Relaxed structures from a DFT study of Re on Y's site in YOF (R-3m)

They can include metastable forms and reference structures, such as a clean host or a free molecule. Learned potentials proposed many of the starting structures, and made any amorphous part.

A periodic cell (F22O22ReY21, net moment 4 μB), relaxed in DD-RSH-CAM with forces of up to 0.10 eV/Å left:
66
Lattice="7.5924 -6.5752 0 -7.5924 -2.1917 6.2998 -1.8981 -7.6711 -6.2998" pbc="T T T"
F -0.007 -8.781 -5.613
Y -1.9 -9.953 -4.64
Y 3.769 -13.136 -4.528
Y 1.904 -9.857 -4.54
O 0.006 -10.971 -3.979
O 3.794 -10.949 -4.003
O -1.843 -7.695 -4.009
O 1.908 -7.652 -4.013
O -3.869 -6.539 -2.353
O 0.031 -13.172 -2.293
O -1.916 -9.88 -2.32
O 1.895 -9.845 -2.269
O 5.7 -9.846 -2.322
O 0.008 -6.557 -2.321
Re -1.367 -7.981 -2.15
Y -5.614 -7.692 -1.756
Y 1.991 -7.664 -1.752
Y -3.832 -10.958 -1.733
Y 0.056 -11.038 -1.734
Y 3.838 -11.021 -1.733
Y 5.698 -7.663 -1.749
Y -0.034 -4.366 -1.739
F -1.875 -12.059 -0.718
F 1.893 -12.051 -0.682
F -5.696 -12.047 -0.684
F -7.572 -8.783 -0.684
F -0.099 -8.723 -0.657
F 3.828 -8.738 -0.688
F 1.911 -5.502 -0.72
F -0.012 -2.206 -0.691
F -3.953 -8.887 -0.613
F -1.877 -5.278 -0.6
F -1.886 -14.274 0.695
F -3.778 -11.016 0.709
F -0.001 -10.945 0.671
F 1.876 -7.693 0.654
F 5.747 -7.665 0.708
F -5.716 -7.632 0.699
F -3.848 -4.365 0.714
F 0.08 -4.375 0.698
F 3.79 -4.38 0.707
F -1.907 -7.655 0.856
Y -7.518 -8.715 1.647
Y -1.907 -12.049 1.742
Y 3.793 -8.788 1.729
Y -3.756 -8.744 1.697
Y -1.912 -5.512 1.722
Y 1.916 -5.501 1.748
Y -0.028 -8.745 1.76
Y -5.7 -5.456 1.755
O -1.894 -9.876 2.301
O 1.872 -9.848 2.302
O -7.591 -6.579 2.291
O -3.827 -6.558 2.312
O 0.024 -6.556 2.315
O 3.792 -6.609 2.264
O -1.879 -3.303 2.276
O -3.776 -8.762 3.989
O -0.005 -8.757 4.016
O -5.712 -5.468 4.014
O -1.904 -5.48 4.007
O -3.804 -2.223 3.965
Y -5.694 -3.284 4.545
Y -3.798 -6.565 4.553
Y -0.006 -6.568 4.555
F -1.91 -7.665 5.612

A periodic cell (F22O22ReY21, charge -1, net moment 3 μB), relaxed in DD-RSH-CAM with forces of up to 0.16 eV/Å left:
66
Lattice="7.5924 -6.5752 0 -7.5924 -2.1917 6.2998 -1.8981 -7.6711 -6.2998" pbc="T T T"
F 0.002 -8.787 -5.63
Y -1.869 -9.932 -4.607
Y 3.764 -13.133 -4.51
Y 1.908 -9.854 -4.537
O 0.038 -11.015 -4.011
O 3.821 -10.926 -4.03
O -1.879 -7.674 -4.006
O -4.047 -6.441 -2.381
O 0.021 -13.173 -2.296
O -1.924 -9.949 -2.313
O 1.955 -9.872 -2.279
O 5.706 -9.833 -2.323
O 0.059 -6.515 -2.31
Re -1.144 -8.111 -2.249
Y 0.064 -11.005 -1.768
Y 1.963 -7.684 -1.786
Y 3.832 -11.003 -1.735
Y -3.829 -10.948 -1.731
Y -5.653 -7.686 -1.749
Y 5.69 -7.66 -1.742
Y -0.041 -4.368 -1.729
F -5.699 -12.053 -0.682
F -1.868 -12.081 -0.708
F -7.581 -8.793 -0.679
F 3.827 -8.727 -0.684
F 1.93 -5.494 -0.698
F -0.01 -2.198 -0.682
F 1.842 -12.025 -0.627
F -4.001 -8.878 -0.609
F -0.052 -8.764 -0.622
F -1.892 -5.24 -0.581
F 1.865 -7.701 0.65
F -1.88 -14.279 0.688
F -3.758 -11.006 0.681
F -0.028 -10.939 0.697
F 5.741 -7.665 0.701
F -5.734 -7.624 0.711
F -3.862 -4.361 0.72
F 0.078 -4.374 0.705
F 3.815 -4.388 0.699
F -1.899 -7.646 0.902
Y -1.899 -12.047 1.733
Y 3.791 -8.793 1.724
Y -7.526 -8.749 1.682
Y -3.751 -8.735 1.687
Y -1.91 -5.5 1.722
Y 1.918 -5.517 1.736
Y -0.035 -8.744 1.766
Y -5.721 -5.461 1.752
O 3.774 -6.637 2.25
O -1.9 -9.871 2.31
O 1.862 -9.852 2.305
O -5.636 -9.843 2.254
O -7.601 -6.581 2.298
O 0.024 -6.554 2.321
O -3.836 -6.545 2.312
O -1.883 -3.296 2.272
O -3.781 -8.756 3.986
O -0.008 -8.755 4.021
O -5.716 -5.468 4.021
O -1.907 -5.478 4.007
O -3.815 -2.233 3.96
Y -5.699 -3.287 4.546
Y -3.804 -6.568 4.554
Y -0.005 -6.558 4.564
F -1.908 -7.664 5.598

A periodic cell (F22O22ReY21, charge -2, net moment 2 μB), relaxed in DD-RSH-CAM with forces of up to 0.26 eV/Å left:
66
Lattice="7.5924 -6.5752 0 -7.5924 -2.1917 6.2998 -1.8981 -7.6711 -6.2998" pbc="T T T"
F 0.008 -8.786 -5.674
Y -1.848 -9.848 -4.572
Y 3.743 -13.122 -4.506
Y 1.877 -9.837 -4.523
O -1.964 -7.611 -4.089
O 0.045 -11.025 -4.023
O 3.81 -10.917 -4.031
O -4.085 -6.426 -2.368
O -0.002 -13.155 -2.288
O -1.937 -9.963 -2.307
O 1.98 -9.891 -2.273
O 5.689 -9.825 -2.315
Re -1.073 -8.162 -2.314
O 0.052 -6.5 -2.316
Y 0.05 -10.934 -1.772
Y 1.881 -7.714 -1.79
Y 3.823 -11 -1.731
Y -3.838 -10.928 -1.735
Y -5.684 -7.666 -1.739
Y 5.657 -7.653 -1.734
Y -0.059 -4.373 -1.723
F -1.893 -12.06 -0.707
F -5.707 -12.046 -0.697
F -7.61 -8.785 -0.683
F 3.796 -8.732 -0.68
F 1.9 -5.477 -0.687
F -0.028 -2.176 -0.684
F 1.819 -12.012 -0.606
F -4.026 -8.865 -0.604
F -1.907 -5.235 -0.572
F -0.046 -8.78 -0.538
F -1.896 -14.223 0.659
F -3.771 -10.998 0.677
F -0.053 -10.953 0.723
F 1.86 -7.681 0.668
F 5.678 -7.668 0.677
F -5.761 -7.617 0.717
F -3.876 -4.354 0.728
F 0.053 -4.353 0.717
F 3.796 -4.379 0.679
F -1.928 -7.623 0.945
Y -1.917 -12.044 1.733
Y -7.581 -8.792 1.707
Y 3.775 -8.776 1.726
Y -3.779 -8.724 1.699
Y -1.924 -5.47 1.731
Y 1.898 -5.498 1.743
Y -0.061 -8.73 1.765
Y -5.755 -5.463 1.755
O -5.63 -9.841 2.241
O -1.924 -9.863 2.316
O 1.839 -9.847 2.304
O -7.626 -6.575 2.308
O 3.749 -6.625 2.26
O -3.862 -6.527 2.32
O 0.006 -6.538 2.325
O -1.911 -3.271 2.281
O -3.808 -8.745 3.995
O -0.033 -8.741 4.024
O -5.739 -5.46 4.027
O -1.924 -5.468 4.008
O -3.843 -2.217 3.966
Y -5.724 -3.276 4.542
Y -3.827 -6.566 4.559
Y -0.015 -6.536 4.571
F -1.926 -7.653 5.597

A periodic cell (F22O22ReY21, charge -3, net moment 1 μB), relaxed in DD-RSH-CAM:
66
Lattice="7.5924 -6.5752 0 -7.5924 -2.1917 6.2998 -1.8981 -7.6711 -6.2998" pbc="T T T"
F 0.083 -8.785 -5.66
Y 1.941 -9.879 -4.558
Y 3.823 -13.231 -4.501
Y -1.957 -9.818 -4.507
O -1.775 -7.623 -4.167
O 0.064 -10.933 -3.992
O 3.842 -10.939 -3.999
O 1.97 -7.711 -4.023
Re -2.756 -8.174 -2.399
O 0.291 -6.418 -2.36
O -0.002 -13.131 -2.277
O -1.853 -10.036 -2.29
O 1.951 -9.871 -2.311
O 5.708 -9.83 -2.311
O -3.913 -6.46 -2.267
Y -3.829 -10.914 -1.796
Y -5.674 -7.723 -1.775
Y 0.046 -10.935 -1.732
Y 3.84 -10.945 -1.725
Y 1.89 -7.675 -1.726
Y 5.699 -7.665 -1.748
Y -0.009 -4.408 -1.723
F -5.663 -12.091 -0.704
F -1.905 -12.084 -0.676
F -7.603 -8.755 -0.695
F 3.805 -8.773 -0.682
F -0.02 -2.159 -0.681
F 1.847 -12.038 -0.638
F 0.199 -8.86 -0.611
F -3.815 -8.763 -0.557
F 1.979 -5.428 -0.611
F -1.879 -5.254 -0.59
F 5.645 -7.682 0.612
F -1.873 -14.208 0.669
F -3.772 -10.971 0.664
F -0.036 -10.965 0.715
F -5.699 -7.658 0.712
F 1.92 -7.643 0.7
F -3.881 -4.385 0.699
F 0.059 -4.362 0.718
F 3.844 -4.364 0.705
F -1.887 -7.669 0.926
Y -1.899 -12.059 1.727
Y -0.006 -8.737 1.703
Y -1.903 -5.52 1.71
Y -3.763 -8.753 1.756
Y -7.52 -8.74 1.792
Y 3.844 -8.725 1.797
Y -5.711 -5.449 1.751
Y 1.896 -5.431 1.759
O -1.961 -3.392 2.245
O -1.9 -9.877 2.308
O 1.868 -9.852 2.299
O -3.84 -6.557 2.326
O 0.037 -6.552 2.312
O 3.696 -6.559 2.278
O -7.603 -6.522 2.287
O -3.775 -8.755 4.021
O -0.018 -8.748 3.997
O -5.705 -5.465 4.026
O -1.896 -5.507 3.994
O -3.908 -2.256 4.036
Y -3.792 -6.564 4.574
Y 0.007 -6.546 4.571
Y -5.748 -3.293 4.576
F -1.885 -7.668 5.607

A periodic cell (F22O22ReY21, charge -4), relaxed in DD-RSH-CAM:
66
Lattice="7.5924 -6.5752 0 -7.5924 -2.1917 6.2998 -1.8981 -7.6711 -6.2998" pbc="T T T"
F 0.086 -8.777 -5.658
Y 1.95 -9.875 -4.569
Y 3.825 -13.246 -4.466
Y -1.966 -9.817 -4.482
O -1.787 -7.641 -4.151
O 0.099 -10.942 -4.012
O 3.845 -10.908 -4.002
O 1.962 -7.706 -4.018
Re -2.865 -8.236 -2.397
O 0.287 -6.415 -2.355
O -0.02 -13.126 -2.293
O -1.795 -10.091 -2.303
O 1.955 -9.856 -2.31
O 5.717 -9.818 -2.305
O -3.936 -6.385 -2.267
Y -3.791 -10.84 -1.81
Y -5.598 -7.731 -1.794
Y 0.063 -10.952 -1.746
Y 3.841 -10.924 -1.721
Y 1.885 -7.673 -1.72
Y 5.703 -7.656 -1.745
Y -0.007 -4.403 -1.72
F -5.662 -12.085 -0.699
F -7.614 -8.761 -0.682
F 3.806 -8.753 -0.683
F -0.015 -2.162 -0.689
F -1.903 -12.106 -0.644
F 1.835 -12.025 -0.607
F 0.197 -8.859 -0.612
F 1.987 -5.433 -0.618
F -1.872 -5.253 -0.593
F -3.898 -8.793 -0.527
F 5.655 -7.686 0.587
F -1.869 -14.218 0.689
F -3.761 -10.959 0.682
F -0.048 -10.96 0.72
F -5.714 -7.646 0.746
F 1.91 -7.648 0.69
F -3.881 -4.387 0.694
F 0.071 -4.372 0.701
F 3.86 -4.352 0.68
F -1.901 -7.685 0.906
Y -1.902 -12.054 1.727
Y 0.001 -8.742 1.698
Y -1.901 -5.533 1.713
Y -3.774 -8.752 1.767
Y -7.545 -8.749 1.795
Y 3.899 -8.698 1.829
Y -5.712 -5.448 1.751
Y 1.893 -5.428 1.756
O 3.676 -6.535 2.238
O -1.949 -3.429 2.213
O -1.903 -9.87 2.313
O 1.853 -9.862 2.294
O -3.84 -6.558 2.324
O 0.036 -6.567 2.298
O -7.61 -6.518 2.296
O -3.776 -8.749 4.023
O -0.017 -8.747 3.993
O -5.698 -5.471 4.029
O -1.885 -5.535 3.982
O -3.942 -2.276 4.022
Y -3.773 -6.551 4.58
Y 0.017 -6.541 4.569
Y -5.748 -3.292 4.574
F -1.876 -7.676 5.602

A periodic cell (F22O22ReY21, net moment 2 μB), relaxed in DD-RSH-CAM:
66
Lattice="7.5924 -6.5752 0 -7.5924 -2.1917 6.2998 -1.8981 -7.6711 -6.2998" pbc="T T T"
F -0.033 -8.768 -5.609
Y -1.869 -9.972 -4.659
Y 3.712 -13.104 -4.539
Y 1.902 -9.844 -4.535
O 0.014 -11 -3.987
O 3.806 -10.913 -4.04
O -1.915 -7.644 -3.964
O 1.933 -7.638 -4.029
O -4.053 -6.435 -2.405
O 0.029 -13.177 -2.286
O 1.945 -9.863 -2.273
O -1.867 -9.843 -2.276
O 5.717 -9.842 -2.329
Re -1.221 -8.067 -2.302
O 0.005 -6.626 -2.265
Y -5.639 -7.691 -1.761
Y 2.01 -7.695 -1.755
Y -3.837 -10.952 -1.709
Y 0.098 -11.035 -1.738
Y 3.84 -11.01 -1.736
Y 5.703 -7.66 -1.749
Y -0.04 -4.371 -1.722
F -5.702 -12.033 -0.671
F -1.871 -12.047 -0.735
F -7.569 -8.796 -0.68
F -0.098 -8.747 -0.677
F 3.842 -8.732 -0.68
F 1.902 -5.516 -0.731
F -0.008 -2.22 -0.683
F 1.868 -12.018 -0.625
F -3.988 -8.879 -0.615
F -1.885 -5.249 -0.588
F 1.854 -7.713 0.636
F -1.874 -14.282 0.689
F -3.762 -10.999 0.693
F -0.017 -10.956 0.695
F 5.773 -7.66 0.714
F -5.729 -7.624 0.694
F -3.833 -4.358 0.741
F 0.085 -4.379 0.696
F 3.78 -4.378 0.699
F -1.9 -7.646 0.9
Y -7.489 -8.731 1.621
Y -1.897 -12.052 1.738
Y 3.803 -8.796 1.729
Y -3.741 -8.739 1.688
Y -1.916 -5.511 1.728
Y 1.906 -5.52 1.746
Y -0.034 -8.744 1.757
Y -5.707 -5.46 1.762
O 3.761 -6.637 2.234
O -1.892 -9.878 2.306
O 1.87 -9.852 2.302
O -7.584 -6.629 2.322
O -3.837 -6.553 2.317
O 0.021 -6.553 2.325
O -1.834 -3.288 2.304
O -3.769 -8.765 3.989
O -0.004 -8.755 4.018
O -5.72 -5.468 4.025
O -1.918 -5.473 4.015
O -3.803 -2.239 3.956
Y -5.696 -3.285 4.534
Y -3.807 -6.571 4.553
Y -0.013 -6.56 4.561
F -1.917 -7.658 5.607

A periodic cell (F22O22ReY21, charge +1, net moment 1 μB), relaxed in DD-RSH-CAM with forces of up to 0.16 eV/Å left:
66
Lattice="7.5924 -6.5752 0 -7.5924 -2.1917 6.2998 -1.8981 -7.6711 -6.2998" pbc="T T T"
F -0.019 -8.793 -5.588
Y 3.786 -13.16 -4.606
Y -1.892 -9.853 -4.572
Y 1.891 -9.873 -4.53
O -1.909 -7.636 -4.023
O 1.849 -7.633 -3.963
O 1.961 -14.19 -3.925
O 3.795 -11.07 -3.934
O -0.035 -10.935 -3.91
O -0.013 -13.174 -2.272
O 1.951 -9.862 -2.323
O 5.686 -9.785 -2.347
O -1.894 -9.56 -2.257
O -3.58 -6.764 -2.153
O -0.21 -6.783 -2.175
Re -1.899 -7.617 -1.959
Y 5.696 -7.63 -1.775
Y -3.845 -10.948 -1.718
Y 0.049 -10.943 -1.692
Y 3.84 -10.922 -1.706
Y -5.714 -7.727 -1.689
Y 1.926 -7.715 -1.699
Y -0.024 -4.335 -1.69
F 1.977 -12.068 -0.797
F -1.925 -11.925 -0.803
F 1.807 -5.513 -0.81
F -5.687 -12.02 -0.69
F -7.574 -8.796 -0.656
F 3.792 -8.792 -0.685
F -0.011 -2.202 -0.697
F -4.059 -8.958 -0.567
F 0.277 -8.951 -0.552
F -1.882 -5.198 -0.649
F -1.893 -7.625 0.269
F -1.881 -14.175 0.64
F 0.005 -11.154 0.72
F 5.694 -7.668 0.682
F -5.764 -7.599 0.714
F 1.998 -7.576 0.745
F 3.712 -4.375 0.684
F 0.075 -4.349 0.734
F -3.802 -11.076 0.81
F -3.828 -4.365 0.757
Y -7.594 -8.768 1.705
Y -3.817 -8.779 1.719
Y 0.007 -8.748 1.707
Y -1.904 -5.457 1.715
Y -1.898 -12.063 1.754
Y 3.792 -8.754 1.752
Y -5.699 -5.492 1.771
Y 1.898 -5.466 1.794
O -1.885 -9.798 2.233
O 1.861 -9.853 2.277
O -3.766 -6.61 2.27
O -0.039 -6.576 2.267
O -1.851 -3.261 2.341
O -7.605 -6.67 2.41
O -3.792 -8.78 4.01
O -0.01 -8.738 4.011
O -5.688 -5.464 3.994
O -1.926 -5.476 3.996
O -3.843 -2.205 3.959
Y -3.806 -6.579 4.539
Y -0.03 -6.553 4.537
Y -5.716 -3.282 4.537
F -1.919 -7.644 5.648
